Calculated properties

Crystal, Space group, Case, Functional, Remark, Result, experiment
AlSbO4 (aluminum antimonate), P3_121, in the AlAsO4 lattice, HSE06, -, theoretical lowest direct bandgap 4.634 eV, -
GaN2Sb, R3m, -, r2SCAN, doubtful: it relaxed to a cell whose proportions differ from the given one's by over 8%, density of states within about 0.2 eV of the Fermi energy 0.571 states/eV per atom, -
ScZn2, P6/mmm, -, r2SCAN, without LO-TO splitting, highest Γ-point phonon frequency 225 cm⁻¹, -
Br6Cu2Te, R-3, "ε_[1-100] = +2.4%, uniaxial", r2SCAN, -, theoretical E_gap 1.53 eV, -
VPt2Se4Te2, C2/m, -, r2SCAN+rVV10, -, ΔEf -0.46 eV per atom, -
Br6Ca2Pb, C2/m, ε_biax = +1.2% in the (001) plane, r2SCAN+D3(BJ), -, elastic strain energy 0.883 meV atom⁻¹; average of the two in-plane principal stresses (tension taken as positive) 0.347 GPa, -
WN, P-62m, -, r2SCAN, -, mean atomic volume 10.9 Å3/atom, WN (P-6m2): volume = 10.23 Å³/atom (diffraction)
WAs2 (tungsten diarsenide), C2/m, ε_biax = -1% in the (001) plane, r2SCAN, -, mean atomic volume 16.8 Å3/atom, -
Pt9CdIn2, P-3m1, -, PBEsol, -, ΔEf -0.31 eV per atom, -
Mg2Si (magnesium silicide), Fm-3m, ε_biax = -2% in the (111) plane, TM, -, mean atomic volume 20.1 Å3/atom, unstrained Mg2Si (Fm-3m): volume = 21.22 Å³/atom (diffraction)
SSi2Te3, C2, -, PBEsol, -, ΔEf -0.15 eV per atom, -
L12-ordered AgCu3, -, -, EAM (force field), -, bulk modulus B 107 GPa, -
Fe2NiSi, Imm2, -, r2SCAN, -, mean atomic volume 11.1 Å3/atom, -
AgH6IrK2, P-3m1, -, PBEsol, without LO-TO splitting, highest Γ-point phonon frequency 1975 cm⁻¹, -
Tl2ICl, Pm, -, HSE06, doubtful: it includes the strain energy of another functional's geometry, "energy of mixing ΔE_mix (reference states: TlI and TlCl, both in space group Cmcm) 37.11 meV atom⁻¹", -
Pd4Ru2Sc3Zr3, I4/mmm, -, PBEsol, -, bulk modulus B 151 GPa, -
Cd3Mg2SeTe4, I-4m2, 2 GPa, r2SCAN, -, mean atomic volume 31.6 Å3/atom, -
W2N (ditungsten nitride), Pmmn, -, PBEsol, -, ΔEf -0.27 eV per atom, "W2N (Fm-3m): formation enthalpy = -17.2 kcal/mol, or -0.249 eV/atom (298 K)"
AlIn4P2Sb3, Cm, -, LDA, -, ΔEf -0.14 eV per atom, -
Y3NiAl5, P-62m, -, r2SCAN, -, ΔEf -0.62 eV per atom, -
LiMgPdSn-type CoFeSiV, -, -, BLYP, -, density of states within about 0.2 eV of the Fermi energy 0.534 states/eV per atom; avg. Fermi velocity vF 1.990 10⁵ m/s; degree of spin polarisation around EF 85.60 %; max. atomic spin moment ms 0.954 μ_B, -
PtS2Se2W, C2/m, -, rVV10, without LO-TO splitting, highest Γ-point phonon frequency 302 cm⁻¹, -
Ag4BrI3, I-42m, -, SevenNet-0 (machine-learned potential), -, bulk modulus B 23 GPa, -
CdSe4Sn3, Pm-3m, -, LDA, -, ΔEf -0.43 eV per atom, -